r2SCAN, initial state alone predicts that TiNbSbO₆ in Cc, No. 9 (element: O) has an average O 1s binding energy in the initial-state approximation of 527.34 eV and a largest initial-state O 1s core-level shift between any two sites of 0.50 eV. r2SCAN gives Na₂ZnGeO₄ in Pc, No. 7 a lattice thermal conductivity along the a axis at 300 K from the Boltzmann transport equation with r2SCAN of 6.72 W m⁻¹ K⁻¹, a phonon thermal conductivity along b at 300 K from r²SCAN Boltzmann transport calculations of 5.07 W m⁻¹ K⁻¹, a c-axis lattice thermal conductivity at 300 K from the Boltzmann transport equation with r2SCAN of 7.34 W m⁻¹ K⁻¹, a MFP below which phonons contribute 50% of κ_lat at 300 K (r²SCAN, BTE) of 57.4 nm, a directionally averaged lattice thermal conductivity κ_l at 300 K for a monoisotopic composition (Peierls–Boltzmann equation, r2SCAN) of 6.53 W m⁻¹ K⁻¹ and a Γ_4ph/Γ_total of heat-carrying phonons at 300 K (r2SCAN, BTE) of 8.8 %. perturbation theory (r2SCAN) predicts that Ga₈O₅(BO₄)(BO₃)₃ in Cm, No. 8 has an electronic dielectric constant supplied to AMSET of 3.0. r2SCAN predicts that La₅Ni₂Al₃(111) surface in Cmcm, No. 63 (non-spin-polarized) has a work function of 2.9 eV. r2SCAN+rVV10 predicts that AsSeS in C2/m has a shear modulus of 15 GPa and a Young's modulus of elasticity of 39 GPa. r2SCAN+rVV10 predicts that the (111) surface of Cs2NaSbBr6 in Fm-3m has a surface energy per unit area of 0.2 J/m². harmonic phonons in HSE06 (as a correction to r2SCAN's) gives Sr₆CdZr(BO₃)₆ in R-3, No. 148 a HSE06 rms displacement of Sr along one axis at 298 K of 0.097 angstrom and a HSE06 Sr-projected mean phonon frequency of 127 cm⁻¹. r2SCAN+rVV10 predicts that AsO2 in Pnma has a r2SCAN Boltzmann-transport lattice thermal conductivity κ_l along the best-conducting direction at 300 K of 4.14 W m⁻¹ K⁻¹. r2SCAN+rVV10 predicts that BaSi₆N₈(101) surface in Imm2, No. 44 has a surface energy per unit area of 2.4 J/m². r2SCAN predicts that Ru₂TcGa(331) surface in Fm-3m, No. 225 has a surface energy per unit area of 2.5 J/m². r2SCAN gives B2 iron rhodium in Pm-3m, No. 221 a TDDFT absorption depth at 30.4 nm of 13.0 nm, a TDDFT absorption depth at 58.4 nm of 6.6 nm, a 30.4 nm reflectivity calculated with time-dependent DFT of 1.48 % and a 58.4 nm reflectivity calculated with time-dependent DFT of 14.0 %. r2SCAN0 gives barium copper tin sulfide in P3₁21, No. 152 an E_f of -1.1 eV atom⁻¹. r2SCAN+rVV10 gives antiperovskite Mg₃SbN a bulk modulus B_0 of 88 GPa. phonons at Γ and the response to a field (r2SCAN+rVV10) gives KAgZrTe₃ in P2₁/m, No. 11 an ε_static as supplied to AMSET of 20.2 and an effective energy of the polar optical phonons of 20 meV. r2SCAN predicts that ordered Hf₀.₅Ti₀.₅C in R-3m, No. 166 has a 300 K resistivity of 8-nm-wide square nanowires calculated with the r²SCAN functional of 45.3 μΩ cm. PBEsol, with HSE06's band energies gives PbCl2-type barium chlorobromide in Pnma, No. 62 a share of electron resistivity from LA and TA phonon scattering (nearest 5%) of 5 %, an electron momentum relaxation time of 4 fs, an electron mobility along the highest-mobility axis (full matrix elements) of 10 cm²/Vs, a magnitude of the Seebeck coefficient at an electron concentration of 10¹⁸ cm⁻³ in that model of 470 μV/K, a HSE06 electron DOS effective mass of 0.85 m₀ and a relative contribution of acoustic modes to the resistivity of holes, to the nearest 5% of 5 %. r2SCAN+rVV10 predicts that BaPbCl2F2 in P4/nmm has a net magnetization of 0.0 Bohr magnetons per atom. r2SCAN predicts that Cu₇Ag in Fm-3m, No. 225 has a r2SCAN square-wire resistivity ρ (w = 8 nm, T = 300 K, any SOC correction included) of 10.8 μΩ cm, a τ_Drude (300 K, r2SCAN, SOC-corrected where applicable) of 29.5 fs, a phonon contribution to the resistivity at 77 K from Ziman's formula with the r2SCAN functional and any spin-orbit coupling (SOC) correction of 0.34 μΩ cm, a Drude plasma energy at the r2SCAN level, with any correction for the spin-orbit interaction of 8.70 eV, a temperature coefficient of the phonon-limited resistivity at 300 K (r2SCAN, with any spin-orbit correction) of 0.360 % per K and a ρ_max/ρ_min over directions (r2SCAN, SOC-corrected where applicable) of 1.00. r2SCAN predicts that Sc₅GeTe₄ in I4/m, No. 87 has a net magnetization of 0.0 Bohr magnetons per atom. G0W0@r2SCAN (with r2SCAN's spin-orbit coupling added) predicts that LiTaO₂ in P6₃/mmc, No. 194 has a computed minimum direct band gap (G0W0+SOC) of 2.62 eV and a computed minimum direct gap minus fundamental gap from G0W0 with spin-orbit coupling of 0.00 eV. r2SCAN predicts that NaMgBO₃ in C2/c, No. 15 has a cell volume per atom of 10 Å³/atom. In the lab, NaMgBO3 (C2/c) shows a volume of 10.02 Å³/atom (295 K, diffraction). r2SCAN+rVV10 gives NaIn₂Ga(010) surface in Pnma, No. 62 a surface energy per unit area of 0.6 J/m². r2SCAN predicts that SmZrSn in P4/nmm, No. 129 has a cell volume per atom of 27 Å³/atom. r2SCAN predicts that Cr3GaN in P-4m2 has a largest local moment of 2.43 μ_B, a net magnetization of 0.00 T, a modulus of the electron spin polarization P(E_F) of 0.00 % and a FM stabilisation energy against the most favourable competing order of -236 meV per magnetic atom.